Formula; Functional; Magnitude of the largest Co magnetic moment within atomic spheres [Bohr magnetons]; observed
monoclinic CoGeO3; HSE06; 2.63; ordered moment = 4.39 μB (single crystal, for Co, 3 K, single-crystal neutron diffraction)